| Formula | Symmetry | Case | Functional | Modulus of elasticity in shear (isotropic) [GPa] | Isotropic Young's modulus [GPa] | Polycrystalline Poisson's ratio ν | Second-order elastic constant C11 [GPa] | Second-order elastic constant C12 [GPa] | Second-order elastic constant C13 [GPa] | observed |
|---|---|---|---|---|---|---|---|---|---|---|
| perovskite sodium magnesium fluoride | Pnma, #62 | - | revPBE+D3 | 42.2 | 105 | 0.242 | 130 | 38.8 | 45.7 | shear modulus = 46.7 GPa (perovskite, 298 K, Voigt-Reuss-Hill average) |
| tetragonal tungsten disilicide | - | - | rVV10 | 186 | 430 | 0.159 | 406 | 110 | 87.7 | shear modulus = 204 GPa, Young's modulus = 468 GPa, Poisson's ratio = 0.14, C11 = 442.8 GPa, C12 = 121.7 GPa, C13 = 81 GPa |
| YAB (YAB) | R32, #155 | - | DFT (LDA) | 86.4 | 228 | 0.319 | 419 | 222 | 107 | C11 = 404.7 GPa (295 K, ultrasonic pulse-echo), C12 = 211.4 GPa (295 K, ultrasonic pulse-echo), C13 = 97.5 GPa (295 K, ultrasonic pulse-echo) |
| NaVSi₂O₆ | C2/c, #15 | - | BLYP | 66.3 | 166 | 0.250 | 194 | 80.6 | 48.3 | - |
| CePO4 | P21/c | - | DFT-PBE | 47.5 | 124 | 0.300 | 225 | 69.5 | 69.3 | shear modulus = 58 GPa (polycrystal), Young's modulus = 150 GPa (polycrystal) |
| monoclinic gallium oxide | - | - | vdW-DF-cx | 71.0 | 186 | 0.313 | 216 | 113 | 130 | shear modulus = 79.9 GPa (single crystal, resonant ultrasound spectroscopy), Young's modulus = 261 GPa (β, single crystal, nanomechanical resonators), Poisson's ratio = 0.295 (β, 298 K, Voigt average of measured single-crystal stiffnesses) |
| CaGeO3 perovskite | Pnma | - | r²SCAN+rVV10 | 118 | 297 | 0.258 | 348 | 130 | 117 | shear modulus = 109 GPa (perovskite, isotropic aggregate value) |
| rock-salt thulium monotelluride | Fm3̄m, #225 | 4f electrons treated as valence | DFT (LDA) | 35.2 | 85.9 | 0.220 | 143 | 5.0 | 5.0 | C11 = 102 GPa, C12 = 6 GPa |
| Nb2AlC MAX phase | P63/mmc | - | BEEF-vdW | 116 | 285 | 0.231 | 313 | 94.6 | 119 | shear modulus = 117 GPa (polycrystal, ultrasonic speeds of sound), Young's modulus = 286 GPa (polycrystal, ultrasonic speeds of sound), Poisson's ratio = 0.21 |
| orthorhombic potassium sulfate | - | - | revPBE+D3 | 16.5 | 41.8 | 0.264 | 54.5 | 19.0 | 17.7 | shear modulus = 17.4 GPa, Young's modulus = 44.1 GPa, Poisson's ratio = 0.27 |
| YbAgGe | P6̄2m, #189 | - | DFT-PBE | 31.5 | 81.7 | 0.296 | 99.7 | 42.2 | 56.6 | C11 = 61.8 GPa (ZrNiAl type, single crystal, 4.2 K, ultrasonic phase comparison) |
| chalcopyrite zinc tin arsenide | - | - | vdW-DF2 | 25.2 | 62.6 | 0.244 | 63.1 | 29.6 | 29.4 | Young's modulus = 97.7 GPa |
| rock-salt tin telluride | - | - | vdW-DF-cx | 30.2 | 74.4 | 0.232 | 137 | 0.8 | 0.8 | shear modulus = 19.7 GPa (ultrasonic pulse echo), Young's modulus = 51.2 GPa (ultrasonic pulse echo), Poisson's ratio = 0.3 (ultrasonic pulse echo), C11 = 112.5 GPa (298 K), C12 = 2.1 GPa (cubic, 293 K) |
| C15 ZrFe₂ | Fd3̄m, #227 | - | optB86b-vdW | 70.1 | 184 | 0.313 | 237 | 127 | 127 | shear modulus = 75.6 GPa (longitudinal and transverse sound velocities), Young's modulus = 186 GPa (polycrystal, sound velocities), Poisson's ratio = 0.26 (polycrystal, derived from the sound-velocity E and G of Okada et al.) |
| Bi₂Ge₃O₉ | P6₃/m, #176 | - | AM05 | 30.8 | 73.2 | 0.190 | 92.7 | 11.3 | 20.9 | - |
| rock-salt magnesium oxide | - | - | vdW-DF2 | 115 | 274 | 0.189 | 255 | 92.5 | 92.5 | shear modulus = 130 GPa (rock salt, 293 K), Young's modulus = 320 GPa (cubic), Poisson's ratio = 0.18 (298 K), C11 = 297.08 GPa (single crystal, 298 K), C12 = 95.36 GPa |
| half-Heusler titanium nickel tin | - | - | r²SCAN+D4 | 77.9 | 197 | 0.265 | 252 | 84.0 | 84.0 | shear modulus = 67.5 GPa (half-Heusler, isotropic polycrystal, printed as c44, RUS), Young's modulus = 171.6 GPa (half-Heusler, polycrystal, RUS), Poisson's ratio = 0.271 (half-Heusler, polycrystal, hot-pressed) |
| lutetium manganite | P6₃cm, #185 | - | revPBE+D3 | 72.2 | 188 | 0.304 | 216 | 112 | 120 | - |
| rock-salt NbC | Fm-3m | - | rVV10 | 194 | 475 | 0.224 | 625 | 118 | 118 | shear modulus = 188 GPa (B1, 300 K), Young's modulus = 580 GPa, Poisson's ratio = 0.227, C11 = 620 GPa (rock salt, single crystal), C12 = 200 GPa (rock salt, single crystal) |
| akimotoite (magnesium metasilicate) | R3̄, #148 | - | r²SCAN+D4 | 137 | 339 | 0.238 | 471 | 154 | 83.5 | shear modulus = 130 GPa (Brillouin scattering), Poisson's ratio = 0.24 (akimotoite), C11 = 457 GPa (single crystal, Brillouin spectroscopy at room conditions), C12 = 153 GPa (single crystal, Brillouin spectroscopy at room conditions), C13 = 70 GPa (ilmenite, single crystal); MgSiO3 (phase not stated): Young's modulus = 90 GPa (ceramic) |
| Nb4AlC3 | P63/mmc | - | PBE+D3 | 157 | 385 | 0.222 | 447 | 131 | 140 | shear modulus = 127 GPa, Young's modulus = 306 GPa, Poisson's ratio = 0.2 (413 MAX phase) |
| potassium tetracyanozincate | Fd3̄m, #227 | - | r²SCAN+D3 | 3.99 | 11.2 | 0.405 | 27.1 | 16.0 | 16.0 | - |
| 3C-silicon carbide | - | - | r²SCAN0 | 213 | 493 | 0.159 | 435 | 144 | 144 | shear modulus = 192 GPa (zinc blende (3C, beta), quoted earlier experiment), Young's modulus = 414 GPa (polycrystal, chemically vapor deposited, fully dense), Poisson's ratio = 0.17 (3C, 298 K, isotropic aggregate average from single-crystal elastic constants), C11 = 395 GPa (3C, single crystal), C12 = 142 GPa (zinc blende (3C, beta), quoted earlier experiment) |
| helvine (Be₃Mn₄Si₃O₁₂S) | - | - | r²SCAN+rVV10 | 45.1 | 121 | 0.339 | 171 | 102 | 102 | - |